Zn3PBi (Pmm2, #25), (001) plane strained biaxially by +0.8% by PBE -> average volume per atom 22.9 A^3/atom
tantalum carbide (TaC) (P63/mmc, #194), wurtzite starting geometry by PBEsol -> average volume per atom 12.9 A^3/atom [observed: TaC (Fm-3m): volume = 11.04 Å³/atom (diffraction)]
R8 silicon, +1% [0001] uniaxial strain by PET-OMAD-S (machine-learned potential) -> average volume per atom 17.7 A^3/atom [observed: unstrained Si (Fd-3m): volume = 20.02 Å³/atom (diffraction)]
Li2Na2AsBr (R3m, #160) by PBE -> average volume per atom 26.2 A^3/atom
SnF2Br2 (Cmmm, #65) by PET-OMAD-S+D3(BJ) (machine-learned potential) -> average volume per atom 26.6 A^3/atom
Al4Cu2Ni3Pt (P3m1, #156), (10-10) plane strained biaxially by -0.5% by PBEsol -> average volume per atom 13.6 A^3/atom
In3GaTe4 (P3m1) by PBEsol+D3 -> average volume per atom 33.0 A^3/atom
chalcopyrite cadmium silicon arsenide (I-42d, #122) by optB88-vdW -> average volume per atom 25.1 A^3/atom
tellurium (Te) (Pm-3m, #221) by r2SCAN -> average volume per atom 32.2 A^3/atom [observed: Te (P3121): volume = 34.00 Å³/atom (diffraction)]
antifluorite magnesium plumbide, +3% [001] uniaxial strain by PW91 -> average volume per atom 28.1 A^3/atom [observed: unstrained Mg2Pb (Fm-3m): volume = 26.62 Å³/atom (diffraction)]
In2TeSe (Cm) by PBE+D4 -> average volume per atom 32.6 A^3/atom
ordered Ga0.5Al0.5As (Cm, #8), (100) plane strained biaxially by +0.8% by PBEsol -> average volume per atom 23.3 A^3/atom
zinc-blende Si0.5Ge0.5, (001) plane strained biaxially by -1.6% by optB88-vdW -> average volume per atom 21.7 A^3/atom
SnAs2S2Te2 (I-4m2) by PBE -> average volume per atom 25.7 A^3/atom
zinc sulfide (ZnS) (P6422, #181) by PET-MAD-S 1.6 (machine-learned potential) -> average volume per atom 17.7 A^3/atom [observed: ZnS (4-layer polytype, P63mc): volume = 19.81 Å³/atom (diffraction)]
ordered Sn0.125Si0.875C (P3m1, #156), -1% [0001] uniaxial strain by MACE-MPA-0+D3(BJ) (machine-learned potential) -> average volume per atom 10.9 A^3/atom